Computed values

r²SCAN predicts that Cd2Hg3Se5 (space group R3m) has a volume of 29.3 Å³ per atom.
r²SCAN predicts that zirconium germanate (space group No. 65) (under uniaxial strain of -1.5% in the [100] direction) has a volume of 11.1 Å³ per atom. Measurements on unstrained ZrGeO4 (I41/a) find a volume of 10.41 Å³/atom (diffraction).
GGA-PBEsol predicts that AlAuTi (space group No. 194) has a density of states within about 0.2 eV of the Fermi level of 0.908 states/eV per atom, a shear modulus (Hill average) of 61.04 GPa, a Young's modulus (Hill average) of 160.5 GPa, an elastic constant C11 of 266.3 GPa, an elastic constant C12 of 111.3 GPa and an elastic constant C13 of 98.16 GPa.
PET-OMat-S (machine-learned potential) predicts that NOSb (space group No. 9) (biaxially strained by -0.5% in the (001) plane) (remark: without LO-TO splitting) has a top optical phonon of 812 cm⁻¹.
r²SCAN predicts that Ca$_{3}$FeNb$_{2}$O$_{9}$ (space group No. 164) has a lowest optical phonon at the zone centre (negative if imaginary) of -172.1 cm⁻¹.
PET-OMat-S (machine-learned potential) predicts that AuGa$_{5}$Te$_{8}$ (space group No. 111) has a volume of 32.2 Å³ per atom.
PBEsol+DMFT predicts that F$_{6}$LiRu (space group No. 148) has a largest lasting moment of a d shell in the paramagnet of 2.597 μB and a largest instantaneous moment of a d shell of 2.826 μB.
r²SCAN gives AuKO$_{8}$Se$_{2}$ (space group No. 2) a mean distance to the nearest neighbour of 1.766 Å and a mean distance from the K site to its 12 nearest neighbours of 3.155 Å.